[PBEsol] UMn4Al8 (space group No. 139) (remark: doubtful): volume = 14.7 Å³ per atom [expt.: volume = 15.17 Å³/atom (diffraction)]
[r2SCAN] MnRu2Ga (space group R-3m): net moment = 0.00 μB per atom
[rMS-RPBEl] HfCrN (space group No. 129), -1% uniaxial strain along [001]: density of states within about 0.2 eV of the Fermi level = 0.526 states/eV per atom, energy relative to the unstrained cell = 1.550 meV/atom, uniaxial stress, positive in tension = -3.650 GPa
[LDA] iridium tetrafluoride (space group No. 43), at 7.5 GPa: density of states within about 0.2 eV of the Fermi level = 0.723 states/eV per atom, spin polarisation near the Fermi level = -76.81 %